Simulation summary

## Pt₃S₃TeSe₂ in Cm, +0.8% biaxial strain in the (001) plane
GGA-PBEsol results
mean atomic volume: 20.5 Å^3/atom

## Sn₃AgAu₄Sr₂ in P4̄m2, -1% biaxial strain in the (001) plane
GGA-PBEsol results
mean atomic volume: 23.8 Å^3/atom

## ZrCo6Pb4Si2 in P-6m2
PET-OMat-S (machine-learned potential) results
mean atomic volume: 15.9 Å^3/atom

## Sn₃Pd in Cmce, -1% biaxial strain in the (001) plane
GGA-PBEsol results
mean atomic volume: 22.0 Å^3/atom
measured: unstrained Sn3Pd (Cmce): volume 22.45 Å³/atom (diffraction)

## C7H11NO4 in P21, at 2 GPa
rVV10 results
mean atomic volume: 7.3 Å^3/atom
measured: C7H11NO4 (P21) at ambient pressure: volume 8.09 Å³/atom (100 K, diffraction)

## Co₄TiZrSc₂ in P4/mmm, +3.6% biaxial strain in the (100) plane
MACE-MPA-0 (machine-learned potential) results
mean atomic volume: 15.4 Å^3/atom

## AuRhTa in I4mm, -2.4% biaxial strain in the (001) plane
PET-OMat-S (machine-learned potential) results
mean atomic volume: 16.2 Å^3/atom

## C₁₆H₁₁N₃ in P1̄, at 3 GPa
HSE06+D3 results
mean atomic volume: 8.4 Å^3/atom
measured: C16H11N3 (P-1) at ambient pressure: volume 9.89 Å³/atom (293 K, diffraction)

## ZnBe₂BaB₂O₆F₂ in P3̄, at 8 GPa
r²SCAN results
mean atomic volume: 9.4 Å^3/atom

## MgHgZn2O4 in I-42m
r²SCAN results
mean atomic volume: 13.1 Å^3/atom

## CaGeCl₄ in C2/m
LDA results
mean atomic volume: 24.4 Å^3/atom

## Mo₂NbTiS₈ in P6̄m2
rev-vdW-DF2 results
mean atomic volume: 18.4 Å^3/atom

## C4S6 in P21/c, at 6 GPa
r²SCAN+D3(BJ) results
mean atomic volume: 15.0 Å^3/atom

## MoKCsBr₆ in F4̄3m
GGA-PBEsol results
mean atomic volume: 31.6 Å^3/atom

## AgPtCu2 in P2/c
r²SCAN results
mean atomic volume: 14.1 Å^3/atom

## CoHgC₄N₄Se₄ in I4̄
GGA-PBEsol results
mean atomic volume: 21.6 Å^3/atom
measured: volume 21.00 Å³/atom (213 K, diffraction)

## Pd₅Ni₅Ta₂ in Pmmm, -3% uniaxial strain along [010]
PET-OMat-S (machine-learned potential) results
mean atomic volume: 13.7 Å^3/atom

## In5GaP6 in P3m1
PET-OMat-S (machine-learned potential) results
mean atomic volume: 25.5 Å^3/atom

## UIr3 in Pm-3m
HSE results
mean atomic volume: 16.0 Å^3/atom
measured: volume 16.45 Å³/atom (diffraction)

## RhCoCl₆ in R3̄
r²SCAN results
mean atomic volume: 20.3 Å^3/atom

## AgLi₂AsSeS₃ in Cm, -1.2% biaxial strain in the (100) plane
MACE-MPA-0 (machine-learned potential) results
mean atomic volume: 22.2 Å^3/atom

## InPbCsCl₆ in P312, +1.5% biaxial strain in the (0001) plane
GGA-PBEsol results
mean atomic volume: 36.2 Å^3/atom

## Pb₄MgSSe₄ in I4/m, +0.5% biaxial strain in the (001) plane
SG4 results
mean atomic volume: 26.5 Å^3/atom

## TaAg₃SSe₃ in R3m, +1% biaxial strain in the (11-20) plane
r²SCAN results
mean atomic volume: 29.9 Å^3/atom